PET-OMAD-S (machine-learned potential) run on Hf1 N4 Nb1 V2 in P-6m2, hexagonal finished: V/N = 10 Å³ per atom
PET-OMAD-S (machine-learned potential) run on CuAu-ordered Ga2PAs in P-4m2 finished: V/N = 21 Å³ per atom
LDA run on Ag3 Ir1 in Pm-3m, cubic finished: V/N = 15 Å³ per atom
revTPSS run on cadmium(II) telluride (CdTe), uniaxial [111] strain of -2% finished: V/N = 35 Å³ per atom; vs expt.: unstrained CdTe (F-43m): volume = 34.01 Å³/atom (diffraction)
PBEsol run on Mg2 N2 Pb1 in P-3m1, trigonal finished: V/N = 14 Å³ per atom
LAK run on C15 CaAl2 finished: V/N = 21 Å³ per atom; vs expt.: volume = 21.49 Å³/atom (diffraction)
GFN1-xTB (tight binding) run on wurtzite InN in P63mc, +3.6% uniaxial strain along [11-20] finished: V/N = 18 Å³ per atom; vs expt.: unstrained InN (P63mc): volume = 15.39 Å³/atom (diffraction)
MACE-MPA-0 (machine-learned potential) run on B2 Ba1 H2 in P-3m1, trigonal finished: V/N = 12 Å³ per atom
PBEsol run on Al2 As1 P1 in P3m1, trigonal finished: V/N = 22 Å³ per atom
PBEsol run on C2 Si1 Ti1 in P-4m2, tetragonal finished: V/N = 12 Å³ per atom
optB88-vdW run on CrB-type calcium monosilicide finished: V/N = 23 Å³ per atom; vs expt.: volume = 24.22 Å³/atom (diffraction)
PBEsol run on TiP-type zirconium monoarsenide, +2.4% equibiaxial strain in (0001) finished: V/N = 20 Å³ per atom; vs expt.: unstrained ZrAs (P63/mmc): volume = 20.16 Å³/atom (diffraction)
PBEsol run on L12 TiPd3 in Pm-3m finished: V/N = 14 Å³ per atom; vs expt.: volume = 13.94 Å³/atom (diffraction)
SevenNet-0 (machine-learned potential) run on Ca1 Sb2 Zn2 in P-3m1, trigonal, under 1.5 GPa finished: V/N = 25 Å³ per atom; vs expt.: Ca1 Sb2 Zn2 (P-3m1) at ambient pressure: volume = 25.50 Å³/atom (diffraction)
PBEsol run on magnesium silver antimonide (MgAgSb) in F-43m, cubic, under 3 GPa finished: V/N = 22 Å³ per atom; vs expt.: MgAgSb (I-4c2) at ambient pressure: volume = 22.27 Å³/atom (diffraction)
PBE run on In1 N2 Sc1 in R3m, rhombohedral finished: V/N = 15 Å³ per atom